Simulation summary

r²SCAN+D3(BJ) predicts that CuSiO<sub>3</sub> (space group Pmma, no. 51) (remark: not the ground state) has a largest spin moment on one atom of 0.722 μB. r²SCAN+rVV10 gives Ni<sub>3</sub>RhSe<sub>8</sub> (space group P-3m1, no. 164) a formation energy of -0.38 eV/atom. r2SCAN meta-GGA predicts that GaZn<sub>2</sub>PN<sub>4</sub> (100) (space group I-4, no. 82) (11.1 Å slab) has an ionization energy of 6.33 eV. r2SCAN meta-GGA gives a neutral Ir vacancy in Mg3Y4Ir (space group P4/mmm) (32-atom cell, from the pure elements) a formation energy of 2.09 eV. r2SCAN meta-GGA gives a neutral Ga interstitial in Mg3Y3CuZnGa (space group P3) (27-atom cell) a largest shift of a host atom of 2.886 Å. rVV10 gives a sheet of TiCl<sub>2</sub> (space group R3m, no. 160) (N = 2 layers) a hole mass (harmonic mean over directions) of 0.666 m_e. r2SCAN meta-GGA gives Ni<sub>2</sub>Fe<sub>7</sub> (0001) (space group P-3m1, no. 164) (21.9 Å slab) a surface energy of 2.93 J/m2. r2SCAN meta-GGA gives the (11-20) surface of Y2C (space group P-3m1) (3.5 Å film) a work function of 2.40 eV. In the lab, Y2C (R-3m) shows a work function of 2.9 eV (polycrystal, photoelectron spectroscopy). HSE06 hybrid DFT predicts that neutral antisite S on the Sb sublattice (site 3 of 3) in a sheet of Sb<sub>6</sub>STe<sub>8</sub> (periodic cell with 30 atoms) has a calculated widest gap near the Fermi level of 0.821 eV and a calculated gap between filled and empty levels of 0.000 eV. HISS gives the neutral W vacancy in ordered W<sub>0.5</sub>Mo<sub>0.5</sub>Ge<sub>2</sub> (space group Cmmm, no. 65) (periodic cell with 36 atoms) a density of states within about 0.4 eV of the Fermi level of 0.119 states/eV per atom. vdW-DF2 gives CoMn<sub>2</sub>Ge (space group F-43m, no. 216) (remark: doubtful) a net magnetic moment of 0.75 μB/atom. When CoMn2Ge (F-43m) is measured, the saturation moment per atom is 0.7475 μB (polycrystal, 5 K, SQUID). HSE06+D3(BJ) gives As on the S site (site 1 of 4) in ZrTeS<sub>4</sub> (space group Pmn2<sub>1</sub>, no. 31) (1-in-16 replacement) (remark: doubtful: it includes the strain energy of another functional's geometry) a substitution energy of 2.53 eV. EAM (force field) predicts that Pd<sub>3</sub>Pt<sub>4</sub> (space group Immm, no. 71) has a shear modulus (Hill average) of 64.71 GPa, a Young's modulus (Hill average) of 179.9 GPa, a Poisson's ratio (Hill average) of 0.390, a longitudinal speed of sound in a polycrystal of 4.512 km/s, a transverse speed of sound in a polycrystal of 1.915 km/s and an elastic Debye temperature of 262.6 K. r2SCAN meta-GGA gives a sheet of SrCdAsI (space group R-3m) (1 layer) an ionization energy of 5.70 eV. BEEF-vdW gives neutral antisite Pd on the Ga sublattice (4-fold site) in Ga<sub>3</sub>Pd<sub>4</sub>Y<sub>2</sub>Ge (space group P-4m2, no. 115) (periodic cell with 30 atoms) a density of states within about 0.4 eV of the Fermi level of 0.561 states/eV per atom. GGA-PBEsol gives As on the Se site (next to 3 Ba, 2 Ca and 1 Sr) in CaSrBa<sub>2</sub>Se<sub>4</sub> (space group P2/m, no. 10) (1-in-24 replacement) a substitution energy of 2.97 eV.